Simulation summary

* Al1 As1 O3 [Pnma, No. 62], temperature: 300: Boltzmann equation in r²SCAN mean lattice thermal conductivity at 300 K by the Boltzmann equation in r2SCAN 5.45 W/(m K), lattice thermal conductivity in r2SCAN at 300 K in the worst direction 4.99 W/(m K), ratio of the best direction's lattice thermal conductivity to the worst's at 300 K by the Boltzmann equation in r2SCAN 1.17, mean width of the phonons, as a share of their frequency, at 300 K by the Boltzmann equation in r2SCAN 3.08 %, share of the lattice thermal conductivity that is tunnelling between modes at 300 K by the Boltzmann equation in r2SCAN 12.00 %
* Mn3CrSe6 [R-3], temperature: 300: Boltzmann equation in r²SCAN (remark: without scattering by electrons or spins; metallic, and in good metals electrons carry most of the heat; the lattice part leaves out scattering by electrons, so may be too high) mean lattice thermal conductivity at 300 K by the Boltzmann equation in r2SCAN 2.11 W/(m K), lattice thermal conductivity in its worst direction at 300 K by the Boltzmann equation in r2SCAN 1.19 W/(m K), ratio of the best direction's lattice thermal conductivity to the worst's at 300 K by the Boltzmann equation in r2SCAN 2.16
* NaAgGa2O4 [Pc], temperature: 300: Boltzmann equation in r²SCAN mean lattice thermal conductivity at 300 K by the Boltzmann equation in r2SCAN 3.05 W/(m K), lattice thermal conductivity in its worst direction at 300 K by the Boltzmann equation in r2SCAN 2.68 W/(m K), ratio of the best direction's lattice thermal conductivity to the worst's at 300 K by the Boltzmann equation in r2SCAN 1.24, mean width of the phonons, as a share of their frequency, in r2SCAN at 300 K 3.0 %, share of the lattice thermal conductivity that is tunnelling between modes in r2SCAN at 300 K 10.79 %
* Ag1 Al2 Cu1 S4 [I-4, No. 82], temperature: 300: Boltzmann equation in r²SCAN mean lattice thermal conductivity at 300 K by the Boltzmann equation in r2SCAN 1.98 W/(m K), lattice thermal conductivity in r2SCAN at 300 K in the worst direction 1.78 W/(m K), ratio of the lattice thermal conductivity in r2SCAN at 300 K in the best direction to that in the worst 1.17, mean width of the phonons, as a share of their frequency, in r2SCAN at 300 K 3.4 %, share of the lattice thermal conductivity that is tunnelling between modes at 300 K by the Boltzmann equation in r2SCAN 7.28 %
* As3 Ga5 Te3 [Cm, No. 8], temperature: 300: Boltzmann equation in r²SCAN mean lattice thermal conductivity at 300 K by the Boltzmann equation in r2SCAN 8.17 W/(m K), lattice thermal conductivity in its worst direction at 300 K by the Boltzmann equation in r2SCAN 7.29 W/(m K), ratio of the best direction's lattice thermal conductivity to the worst's at 300 K by the Boltzmann equation in r2SCAN 1.19, mean width of the phonons, as a share of their frequency, in r2SCAN at 300 K 0.7 %, share of the lattice thermal conductivity that is tunnelling between modes in r2SCAN at 300 K 0.81 %
* Li2Ni3F8 [P4332], temperature: 300: Boltzmann equation in r²SCAN (remark: without scattering by spins) mean lattice thermal conductivity at 300 K by the Boltzmann equation in r2SCAN 5.18 W/(m K), lattice thermal conductivity in r2SCAN at 300 K in the worst direction 5.18 W/(m K), ratio of the lattice thermal conductivity in r2SCAN at 300 K in the best direction to that in the worst 1
* wurtzite ZnTe [P63mc], temperature: 300: Boltzmann equation in r²SCAN+rVV10 mean lattice thermal conductivity at 300 K by the Boltzmann equation in r2SCAN 17.09 W/(m K), lattice thermal conductivity in its worst direction at 300 K by the Boltzmann equation in r2SCAN 16.97 W/(m K), ratio of the best direction's lattice thermal conductivity to the worst's at 300 K by the Boltzmann equation in r2SCAN 1.02, mean width of the phonons, as a share of their frequency, at 300 K by the Boltzmann equation in r2SCAN 1.00 %, share of the lattice thermal conductivity that is tunnelling between modes at 300 K by the Boltzmann equation in r2SCAN 0.00 % [observed: ZnTe (F-43m): thermal conductivity = 0.18 W/(cm K) (300 K, lattice part)]
* Ge2 Te3 [C2, No. 5], temperature: 300: Boltzmann equation in r²SCAN+rVV10 (remark: relaxed again to a volume 8% larger than its try's) mean lattice thermal conductivity at 300 K by the Boltzmann equation in r2SCAN 0.48 W/(m K), lattice thermal conductivity in r2SCAN with dispersion forces at 300 K in the worst direction 0.332 W/(m K), ratio of the best direction's lattice thermal conductivity to the worst's at 300 K by the Boltzmann equation in r2SCAN 1.70, mean width of the phonons, as a share of their frequency, in r2SCAN with dispersion forces at 300 K 2.5 %, share of the lattice thermal conductivity that is tunnelling between modes at 300 K by the Boltzmann equation in r2SCAN 12.51 %
* Ge2 O6 Zr1 [P42/mnm, No. 136], temperature: 300: Boltzmann equation in r²SCAN mean lattice thermal conductivity at 300 K by the Boltzmann equation in r2SCAN 9.66 W/(m K), lattice thermal conductivity in r2SCAN at 300 K in the worst direction 9.06 W/(m K), ratio of the best direction's lattice thermal conductivity to the worst's at 300 K by the Boltzmann equation in r2SCAN 1.20, mean width of the phonons, as a share of their frequency, at 300 K by the Boltzmann equation in r2SCAN 2.26 %, share of the lattice thermal conductivity that is tunnelling between modes at 300 K by the Boltzmann equation in r2SCAN 7.81 %
* Pt2 Te2 Tm5 [Cmcm, No. 63], temperature: 300: Boltzmann equation in r²SCAN (remark: without scattering by electrons; metallic, and in good metals electrons carry most of the heat; the lattice part leaves out scattering by electrons, so may be too high) mean lattice thermal conductivity at 300 K by the Boltzmann equation in r2SCAN 1.05 W/(m K), lattice thermal conductivity in r2SCAN at 300 K in the worst direction 0.76 W/(m K), ratio of the lattice thermal conductivity in r2SCAN at 300 K in the best direction to that in the worst 1.84
* AlTaO4 [C2/m], temperature: 300: Boltzmann equation in r²SCAN mean lattice thermal conductivity at 300 K by the Boltzmann equation in r2SCAN 17.57 W/(m K), lattice thermal conductivity in r2SCAN at 300 K in the worst direction 14.62 W/(m K), ratio of the best direction's lattice thermal conductivity to the worst's at 300 K by the Boltzmann equation in r2SCAN 1.57, mean width of the phonons, as a share of their frequency, at 300 K by the Boltzmann equation in r2SCAN 1.36 %, share of the lattice thermal conductivity that is tunnelling between modes at 300 K by the Boltzmann equation in r2SCAN 1.74 % [observed: thermal conductivity = 3.9 W/(m K) (polycrystal, 94.5% dense, 298 K, laser flash with DSC heat capacity)]
* Al2 O6 Sr3 [C2/c, No. 15], temperature: 300: Boltzmann equation in r²SCAN mean lattice thermal conductivity at 300 K by the Boltzmann equation in r2SCAN 2.15 W/(m K), lattice thermal conductivity in its worst direction at 300 K by the Boltzmann equation in r2SCAN 1.60 W/(m K), ratio of the best direction's lattice thermal conductivity to the worst's at 300 K by the Boltzmann equation in r2SCAN 1.86, mean width of the phonons, as a share of their frequency, at 300 K by the Boltzmann equation in r2SCAN 3.60 %, share of the lattice thermal conductivity that is tunnelling between modes at 300 K by the Boltzmann equation in r2SCAN 21.81 %
* C2 O6 Ti1 [Pa-3, No. 205], temperature: 300: Boltzmann equation in r²SCAN mean lattice thermal conductivity at 300 K by the Boltzmann equation in r2SCAN 1.32 W/(m K), lattice thermal conductivity in its worst direction at 300 K by the Boltzmann equation in r2SCAN 1.32 W/(m K), ratio of the best direction's lattice thermal conductivity to the worst's at 300 K by the Boltzmann equation in r2SCAN 1.00, mean width of the phonons, as a share of their frequency, in r2SCAN at 300 K 6.6 %
* ordered CdSe0.5S0.5 [I-42d, No. 122], temperature: 300: Boltzmann equation in r²SCAN+rVV10 mean lattice thermal conductivity at 300 K by the Boltzmann equation in r2SCAN 5.91 W/(m K), lattice thermal conductivity in its worst direction at 300 K by the Boltzmann equation in r2SCAN 5.90 W/(m K), ratio of the best direction's lattice thermal conductivity to the worst's at 300 K by the Boltzmann equation in r2SCAN 1.01, mean width of the phonons, as a share of their frequency, at 300 K by the Boltzmann equation in r2SCAN 2.05 %, share of the lattice thermal conductivity that is tunnelling between modes at 300 K by the Boltzmann equation in r2SCAN 2.15 %
* Ga1 Te2 Y3 [C2/m, No. 12], temperature: 300, grain: 20: Boltzmann equation in r²SCAN (remark: without scattering by electrons; metallic, and in good metals electrons carry most of the heat; the lattice part leaves out scattering by electrons, so may be too high) mean lattice thermal conductivity at 300 K by the Boltzmann equation in r2SCAN 9.23 W/(m K), lattice thermal conductivity in its worst direction at 300 K by the Boltzmann equation in r2SCAN 8.69 W/(m K), ratio of the best direction's lattice thermal conductivity to the worst's at 300 K by the Boltzmann equation in r2SCAN 1.14, mean lattice thermal conductivity in r2SCAN at 300 K in grains of 20 nm 3.81 W/(m K)
* Ba1 Mg1 P2 Sr1 [Cmc21, No. 36], temperature: 300: Boltzmann equation in r²SCAN+rVV10 mean lattice thermal conductivity at 300 K by the Boltzmann equation in r2SCAN 3.28 W/(m K), lattice thermal conductivity in its worst direction at 300 K by the Boltzmann equation in r2SCAN 2.38 W/(m K), ratio of the best direction's lattice thermal conductivity to the worst's at 300 K by the Boltzmann equation in r2SCAN 1.84, mean width of the phonons, as a share of their frequency, at 300 K by the Boltzmann equation in r2SCAN 1.54 %, share of the lattice thermal conductivity that is tunnelling between modes at 300 K by the Boltzmann equation in r2SCAN 3.44 %
* Ge1 S1 Se1 [I212121, No. 24], temperature: 300: Boltzmann equation in r²SCAN+rVV10 mean lattice thermal conductivity at 300 K by the Boltzmann equation in r2SCAN 4.20 W/(m K), lattice thermal conductivity in its worst direction at 300 K by the Boltzmann equation in r2SCAN 3.43 W/(m K), ratio of the best direction's lattice thermal conductivity to the worst's at 300 K by the Boltzmann equation in r2SCAN 1.61, mean width of the phonons, as a share of their frequency, at 300 K by the Boltzmann equation in r2SCAN 0.86 %, share of the lattice thermal conductivity that is tunnelling between modes at 300 K by the Boltzmann equation in r2SCAN 1.29 %
* ordered Mg0.75Zn0.25Se [Pmn21, No. 31], temperature: 300: Boltzmann equation in r²SCAN+rVV10 mean lattice thermal conductivity at 300 K by the Boltzmann equation in r2SCAN 11.72 W/(m K), lattice thermal conductivity in r2SCAN with dispersion forces at 300 K in the worst direction 11.64 W/(m K), ratio of the best direction's lattice thermal conductivity to the worst's at 300 K by the Boltzmann equation in r2SCAN 1.02, mean width of the phonons, as a share of their frequency, at 300 K by the Boltzmann equation in r2SCAN 0.79 %, share of the lattice thermal conductivity that is tunnelling between modes at 300 K by the Boltzmann equation in r2SCAN 1.15 %
* O12 Y4 Zr3 [P1, No. 1], temperature: 300: Boltzmann equation in r²SCAN mean lattice thermal conductivity at 300 K by the Boltzmann equation in r2SCAN 3.20 W/(m K), lattice thermal conductivity in its worst direction at 300 K by the Boltzmann equation in r2SCAN 2.79 W/(m K), ratio of the best direction's lattice thermal conductivity to the worst's at 300 K by the Boltzmann equation in r2SCAN 1.32, mean width of the phonons, as a share of their frequency, in r2SCAN at 300 K 3.1 %, share of the lattice thermal conductivity that is tunnelling between modes at 300 K by the Boltzmann equation in r2SCAN 20.70 %
* Cu4 Hf1 Se4 [P-43m, No. 215], temperature: 300: Boltzmann equation in r²SCAN mean lattice thermal conductivity at 300 K by the Boltzmann equation in r2SCAN 2.40 W/(m K), lattice thermal conductivity in its worst direction at 300 K by the Boltzmann equation in r2SCAN 2.40 W/(m K), ratio of the best direction's lattice thermal conductivity to the worst's at 300 K by the Boltzmann equation in r2SCAN 1.00, mean width of the phonons, as a share of their frequency, at 300 K by the Boltzmann equation in r2SCAN 4.27 %, share of the lattice thermal conductivity that is tunnelling between modes at 300 K by the Boltzmann equation in r2SCAN 4.67 %
* Zn2SiTe4 [Pnma], temperature: 300, grain: 20: Boltzmann equation in r²SCAN mean lattice thermal conductivity at 300 K by the Boltzmann equation in r2SCAN 1.68 W/(m K), lattice thermal conductivity in its worst direction at 300 K by the Boltzmann equation in r2SCAN 1.41 W/(m K), ratio of the best direction's lattice thermal conductivity to the worst's at 300 K by the Boltzmann equation in r2SCAN 1.34, mean width of the phonons, as a share of their frequency, at 300 K by the Boltzmann equation in r2SCAN 1.60 %, share of the lattice thermal conductivity that is tunnelling between modes at 300 K by the Boltzmann equation in r2SCAN 6.55 %, mean lattice thermal conductivity in r2SCAN at 300 K in grains of 20 nm 0.672 W/(m K)
* chalcopyrite CdSnP2 [I-42d], temperature: 300, grain: 1: Boltzmann equation in r²SCAN+rVV10 mean lattice thermal conductivity at 300 K by the Boltzmann equation in r2SCAN 16.84 W/(m K), lattice thermal conductivity in its worst direction at 300 K by the Boltzmann equation in r2SCAN 16.77 W/(m K), ratio of the best direction's lattice thermal conductivity to the worst's at 300 K by the Boltzmann equation in r2SCAN 1.01, mean width of the phonons, as a share of their frequency, at 300 K by the Boltzmann equation in r2SCAN 0.48 %, share of the lattice thermal conductivity that is tunnelling between modes at 300 K by the Boltzmann equation in r2SCAN 0.60 %, mean lattice thermal conductivity in grains of 1 nm at 300 K by the Boltzmann equation in r2SCAN 0.418 W/(m K) [observed: thermal conductivity = 14 W/(m K) (chalcopyrite, 300 K)]
* chalcopyrite MgSnP2, temperature: 300: Boltzmann equation in r²SCAN+rVV10 mean lattice thermal conductivity at 300 K by the Boltzmann equation in r2SCAN 18.75 W/(m K), lattice thermal conductivity in r2SCAN with dispersion forces at 300 K in the worst direction 17.92 W/(m K), ratio of the lattice thermal conductivity in r2SCAN with dispersion forces at 300 K in the best direction to that in the worst 1.14, mean width of the phonons, as a share of their frequency, in r2SCAN with dispersion forces at 300 K 0.7 %, share of the lattice thermal conductivity that is tunnelling between modes at 300 K by the Boltzmann equation in r2SCAN 0.71 %
* Ge1 In1 Se3 [R-3, No. 148], temperature: 300, grain: 20: Boltzmann equation in r²SCAN+rVV10 mean lattice thermal conductivity at 300 K by the Boltzmann equation in r2SCAN 3.52 W/(m K), lattice thermal conductivity in its worst direction at 300 K by the Boltzmann equation in r2SCAN 1.20 W/(m K), ratio of the best direction's lattice thermal conductivity to the worst's at 300 K by the Boltzmann equation in r2SCAN 3.91, mean width of the phonons, as a share of their frequency, at 300 K by the Boltzmann equation in r2SCAN 1.84 %, share of the lattice thermal conductivity that is tunnelling between modes at 300 K by the Boltzmann equation in r2SCAN 3.29 %, mean lattice thermal conductivity in r2SCAN with dispersion forces at 300 K in grains of 20 nm 1.26 W/(m K)
* Cd2 Te3 Zn1 [Imm2, No. 44], temperature: 300, grain: 50: Boltzmann equation in r²SCAN mean lattice thermal conductivity at 300 K by the Boltzmann equation in r2SCAN 4.94 W/(m K), lattice thermal conductivity in its worst direction at 300 K by the Boltzmann equation in r2SCAN 4.69 W/(m K), ratio of the best direction's lattice thermal conductivity to the worst's at 300 K by the Boltzmann equation in r2SCAN 1.11, mean width of the phonons, as a share of their frequency, at 300 K by the Boltzmann equation in r2SCAN 1.70 %, share of the lattice thermal conductivity that is tunnelling between modes at 300 K by the Boltzmann equation in r2SCAN 1.53 %, mean lattice thermal conductivity in r2SCAN at 300 K in grains of 50 nm 1.9 W/(m K)
* O8 Ta2 Zn3 [C2/c, No. 15], temperature: 300, grain: 1: Boltzmann equation in r²SCAN mean lattice thermal conductivity at 300 K by the Boltzmann equation in r2SCAN 5.58 W/(m K), lattice thermal conductivity in its worst direction at 300 K by the Boltzmann equation in r2SCAN 4.99 W/(m K), ratio of the best direction's lattice thermal conductivity to the worst's at 300 K by the Boltzmann equation in r2SCAN 1.28, mean width of the phonons, as a share of their frequency, at 300 K by the Boltzmann equation in r2SCAN 2.09 %, share of the lattice thermal conductivity that is tunnelling between modes at 300 K by the Boltzmann equation in r2SCAN 7.01 %, mean lattice thermal conductivity in grains of 1 nm at 300 K by the Boltzmann equation in r2SCAN 0.841 W/(m K)
* Ge2 O6 Sn1 [P42/mnm, No. 136], temperature: 300: Boltzmann equation in r²SCAN mean lattice thermal conductivity at 300 K by the Boltzmann equation in r2SCAN 24.42 W/(m K), lattice thermal conductivity in its worst direction at 300 K by the Boltzmann equation in r2SCAN 22.60 W/(m K), ratio of the best direction's lattice thermal conductivity to the worst's at 300 K by the Boltzmann equation in r2SCAN 1.24, mean width of the phonons, as a share of their frequency, at 300 K by the Boltzmann equation in r2SCAN 0.99 %, share of the lattice thermal conductivity that is tunnelling between modes at 300 K by the Boltzmann equation in r2SCAN 2.04 %
* Al1 C1 O1 Sc1 [R-3m, No. 166], temperature: 300: Boltzmann equation in r²SCAN mean lattice thermal conductivity at 300 K by the Boltzmann equation in r2SCAN 17.20 W/(m K), lattice thermal conductivity in r2SCAN at 300 K in the worst direction 16.83 W/(m K), ratio of the lattice thermal conductivity in r2SCAN at 300 K in the best direction to that in the worst 1.03, mean width of the phonons, as a share of their frequency, in r2SCAN at 300 K 1.7 %, share of the lattice thermal conductivity that is tunnelling between modes at 300 K by the Boltzmann equation in r2SCAN 1.79 %
* ordered Cd0.8Zn0.2S [I-4, No. 82], temperature: 300: Boltzmann equation in r²SCAN mean lattice thermal conductivity at 300 K by the Boltzmann equation in r2SCAN 8.76 W/(m K), lattice thermal conductivity in r2SCAN at 300 K in the worst direction 7.70 W/(m K), ratio of the lattice thermal conductivity in r2SCAN at 300 K in the best direction to that in the worst 1.21, mean width of the phonons, as a share of their frequency, in r2SCAN at 300 K 0.9 %, share of the lattice thermal conductivity that is tunnelling between modes at 300 K by the Boltzmann equation in r2SCAN 1.03 %
* ordered Mg0.8Zn0.2Se [Cmc21, No. 36], temperature: 300: Boltzmann equation in r²SCAN mean lattice thermal conductivity at 300 K by the Boltzmann equation in r2SCAN 12.03 W/(m K), lattice thermal conductivity in r2SCAN at 300 K in the worst direction 10.22 W/(m K), ratio of the best direction's lattice thermal conductivity to the worst's at 300 K by the Boltzmann equation in r2SCAN 1.36, mean width of the phonons, as a share of their frequency, at 300 K by the Boltzmann equation in r2SCAN 0.83 %, share of the lattice thermal conductivity that is tunnelling between modes at 300 K by the Boltzmann equation in r2SCAN 1.93 %
* ordered Mg0.75Zn0.25Te [I-42m, No. 121], temperature: 300: Boltzmann equation in r²SCAN mean lattice thermal conductivity at 300 K by the Boltzmann equation in r2SCAN 12.09 W/(m K), lattice thermal conductivity in r2SCAN at 300 K in the worst direction 11.99 W/(m K), ratio of the best direction's lattice thermal conductivity to the worst's at 300 K by the Boltzmann equation in r2SCAN 1.01, mean width of the phonons, as a share of their frequency, at 300 K by the Boltzmann equation in r2SCAN 0.90 %, share of the lattice thermal conductivity that is tunnelling between modes at 300 K by the Boltzmann equation in r2SCAN 0.73 %
* Be1 Cu2 Si1 Te4 [I-4, No. 82], temperature: 300: Boltzmann equation in r²SCAN mean lattice thermal conductivity at 300 K by the Boltzmann equation in r2SCAN 11.18 W/(m K), lattice thermal conductivity in its worst direction at 300 K by the Boltzmann equation in r2SCAN 11.09 W/(m K), ratio of the best direction's lattice thermal conductivity to the worst's at 300 K by the Boltzmann equation in r2SCAN 1.02, mean width of the phonons, as a share of their frequency, at 300 K by the Boltzmann equation in r2SCAN 0.94 %, share of the lattice thermal conductivity that is tunnelling between modes at 300 K by the Boltzmann equation in r2SCAN 0.51 %